Calculations on As₂O₅ [Pnma] with HSE06 yield a calculated band gap of 3.0 eV. Calculations on ZnLiN [F4̄3m] with HSE06 yield a calculated band gap of 1.9 eV. When it is measured, the band gap is 1.98 eV (photoacoustic spectroscopy).